compound	space group	system	measured	theory	remark	result
1T-SnSe2	P-3m1	-1% biaxial strain in the (0001) plane	-	MACE-MPA-0+D3(BJ) (machine-learned potential)	-	strain energy per atom 1.936 meV per atom; half-trace of the in-plane stress tensor (compression negative) -1.228 GPa
Ti2V2Si3Pd	Pm	-	-	PET-OMat-S (machine-learned potential)	-	lowest zone-center optical phonon frequency (negative if imaginary) 99.62 cm-1
AlBN2	Pmmn	-	-	rev-vdW-DF2	-	a-axis lattice constant 2.768 Å; b-axis lattice constant 5.425 Å; unit-cell edge length c 5.052 Å; crystal density 2.880 g/cm³; mean NN distance 1.556 Å; d_min(B–first shell) 1.456 Å
Hg2SbBr	P3m1	-	-	PBEsol+D3(BJ)	-	volume 28.9 Å3/atom
ordered InP0.5As0.5	P-4m2	-	-	HSE06	-	calculated E_gap 0.97 eV
tetradymite-type Sb2SeTe2	-	+2.25% biaxial strain parallel to (0001)	unstrained Sb2SeTe2 (R-3m): volume = 30.32 Å³/atom (302 K, diffraction)	rev-vdW-DF2	-	volume 32.5 Å3/atom
HfCr3N4	Pm-3m	-	-	r²SCAN	not the ground state	calculated E_gap 0.00 eV
ordered Ga0.75Al0.25As	Amm2	-	Ga0.75Al0.25As (alloy, F-43m): band gap = 1.81 eV (film, 300 K, direct, reflectivity)	HSE06@PBE	-	calculated E_gap 1.39 eV
ordered Hf0.5Ti0.5VO4	Cmm2	+1% biaxial strain parallel to (010)	-	PBEsol	-	density of electronic states g(E) within roughly 0.4 eV on either side of the Fermi level 0.372 states/eV per atom; spin polarization near the Fermi level 91.05 %; largest local spin magnetic moment μ_spin 1.033 μ_B; strain energy per atom 3.616 meV per atom; half-trace of the in-plane stress tensor (compression negative) 5.790 GPa
Sc2YAlO6	R3	-	-	MACE-MPA-0 (machine-learned potential)	-	bulk modulus B 157 GPa
YZnGaO4	R3m	-	-	HSE06	-	calculated smallest direct gap 4.243 eV
GeS	R3m	-	GeS (Pnma): volume = 20.48 Å³/atom (diffraction)	AM05	-	volume 19.5 Å3/atom
NiAuSn8	C222	-	-	PBE	-	volume 25.4 Å3/atom
Ga3AsP2O12	C2	+1.6% biaxial strain parallel to (100)	-	r²SCAN	-	static dielectric constant κ 5.6
Pt3PdGe4	Pm	-	-	PET-OMAD-S (machine-learned potential)	-	formation energy from the elements -0.52 eV per atom
ordered Sn0.125Si0.875C	R3m	+2% biaxial strain parallel to (0001)	-	PBE	-	electron band mass 0.43 m_e
AuGaO2	P4/mmm	-	-	rVV10	doubtful: the average over energy may be far from the value at the Fermi level itself, and can even change the other way	density of electronic states g(E) within roughly 0.2 eV on either side of the Fermi level 0.568 states/eV per atom
PdPtGeSi	Pm	-	-	PBE	-	volume 16.1 Å3/atom
ScBiAl2O6	R3	+1.6% uniaxial strain along [0001], other dimensions held	-	mBJ	-	calculated smallest direct gap 4.100 eV
LiSrTiH6	F-43m	-3% axial strain along [111] at fixed cross-section	-	RPBE	-	largest local spin magnetic moment μ_spin 0.726 μ_B
Fe3Ge	Pm-3m	-	ordered moment = 2.2 μB (for Fe, by magnetisation measurements)	RPBE	-	density of electronic states g(E) within roughly 0.2 eV on either side of the Fermi level 0.802 states/eV per atom; spin polarization near the Fermi level -22.39 %; largest local spin magnetic moment μ_spin 2.295 μ_B
FeCoNi2	Pmm2	-	-	PBEsol	-	a-axis lattice constant 3.481 Å; b-axis lattice constant 3.490 Å; unit-cell edge length c 6.968 Å; crystal density 9.106 g/cm³; mean NN distance 2.453 Å; d_min(Co–first shell) 2.450 Å
Mo6CoAg	Pm-3	-0.8% biaxial strain in the (001) plane	-	PBEsol	-	net spin moment 0.13 μB/atom
InGa3Al2P6	R3	-	-	PBEsol	-	volume 21.0 Å3/atom
HfMo2N3	P6_3/mmc	-	-	PBE	-	volume 10.7 Å3/atom
AlGa5N6	P-6m2	-	-	PBE+D3(BJ)	without LO-TO splitting	top zone-centre optical mode 784 cm-1
LuGaAl2O6	C2/m	-	-	PBE+D3(BJ)	-	formation energy from the elements -2.82 eV per atom
ordered AlP0.5As0.5	R3m	uniaxial [11-20] strain of +0.75%	-	HSE06@PBE	-	calculated smallest direct gap 2.817 eV
MoPdGe	P4/nmm	-	-	MACE-MPA-0 (machine-learned potential)	without LO-TO splitting	top zone-centre optical mode 173 cm-1
SnSi2CGe2	P3m1	-	-	PBEsol	doubtful	density of electronic states g(E) within roughly 0.4 eV on either side of the Fermi level 0.149 states/eV per atom
Si2GeSn	P-4m2	-	-	PET-OMat-S (machine-learned potential)	without LO-TO splitting	top zone-centre optical mode 363 cm-1
CdMnTe2	Cm	-0.75% biaxial strain in the (001) plane	unstrained CdMnTe2 (alloy, F-43m): band gap = 2.2 eV (293 K, optical absorption edge)	PBE	-	calculated E_gap 1.12 eV